DFT results

crystal & symmetry & functional & result & lab value \\
\hline
monoclinic NaB₃O₅ & C2, no. 5 & PBE & ΔHf -2.4 eV per atom & NaB3O5 (monoclinic, P21/c): formation enthalpy = -2299.1 kJ/mol (298 K) \\
trigonal RbMnCrSe₂ & P3m1, no. 156 & r2SCAN & crystallographic density Dx 4.50 g/cm^3; energy relative to the most stable decomposition products 106 meV/atom; E_coh 3.42 eV per atom & - \\
hexagonal Sr₂MnSF₄ & P6₃/mmc, no. 194 & r2SCAN+U & crystallographic density Dx 3.98 g/cm^3; energy relative to the most stable decomposition products 34 meV/atom & - \\
Be2GaAlO5 & C2 & HSE06 & calculated E_gap 6.4 eV & - \\
calcium-ferrite-type NaCr₂O₄ & - & r2SCAN+U+rVV10 & ΔHf -2.2 eV per atom & - \\
tetragonal CuVCl₄ & I4̄, no. 82 & PBE & largest local moment 1.62 μB; magnetic polarization J 0.13 T; E(lowest non-FM order) − E(FM) 2 meV per magnetic atom & - \\
orthorhombic K₃TaS₄ & Pnma, no. 62 & r2SCANh & calculated E_gap 3.8 eV & - \\
hexagonal UOs₂ & P6₃/mmc, no. 194 & r2SCAN & volume 18 Å^3/atom & UOs2 (Fd-3m): volume = 17.68 Å³/atom (diffraction) \\
monoclinic K₃FeS₃ & C2/m, no. 12 & r2SCAN & largest local moment 3.52 μB; magnetic polarization J 0.00 T; E(lowest non-FM order) − E(FM) -160 meV per magnetic atom & - \\
monoclinic Sr₂(CN₂)Cl₂ & C2/m, no. 12 & r2SCAN & ΔHf -1.8 eV per atom & - \\
monoclinic Hg₃Cd₇S₈Cl₄ & Cm, no. 8 & r2SCAN+rVV10 & net spin moment 0.0 μ_B/atom & - \\
trigonal RbYbLuF₆ & P3m1, no. 156 & r2SCAN & crystallographic density Dx 6.30 g/cm^3; energy relative to the most stable decomposition products 75 meV/atom; E_coh 5.28 eV per atom & - \\